At the r2SCAN level, Y2InGaO6 (P-6m2) shows a cell volume per atom of 13.3 A^3/atom.
According to PBE+D3(BJ), tungsten molybdenum rhenium sulfide (W2MoReS8) (P3m1) (-0.8% equibiaxial strain in (0001)) has a cell volume per atom of 17.0 A^3/atom.
At the PET-OMat-S (machine-learned potential) level, CoNiAl3 (R3m) (-3% biaxial strain in the (0001) plane) shows a cell volume per atom of 13.3 A^3/atom.
At the EAM (force field) level, W2Mo3 (C2/m) (+1% uniaxial strain along [001]) shows a cell volume per atom of 15.9 A^3/atom.
At the PET-OMAD-S (machine-learned potential) level, Ag2IBr (P4/nmm) shows a cell volume per atom of 25.0 A^3/atom.
According to PBE, tin lead selenide (SnPb3Se4) (Cmmm) has a cell volume per atom of 29.3 A^3/atom.
At the PBEsol+U level, ZrTiS4 (P-4m2) shows a cell volume per atom of 19.0 A^3/atom.
In experiments on unstrained ZrBaO3 (Pm-3m), the volume is 14.73 Å³/atom (diffraction). At the CHGNet 0.3.0 (machine-learned potential) level, cubic ZrBaO3 (Pm-3m) (+1.5% equibiaxial strain in (001)) shows a cell volume per atom of 15.7 A^3/atom.
According to PET-OMAD-S (machine-learned potential), ordered TlSn0.5Ge0.5Cl3 (P4/mmm) (under 8 GPa) has a cell volume per atom of 24.6 A^3/atom.
At the PBEsol level, ordered W0.6Mo0.4Si2 (C2/m) shows a cell volume per atom of 13.3 A^3/atom.
At the r²SCAN+D3(BJ) level, tantalum tungsten molybdenum selenide (TaWMo2Se8) (Pmm2) (+1.5% equibiaxial strain in (010)) shows a cell volume per atom of 21.3 A^3/atom.
At the PBEsol level, InGaAlAs3 (P3m1) shows a cell volume per atom of 24.5 A^3/atom.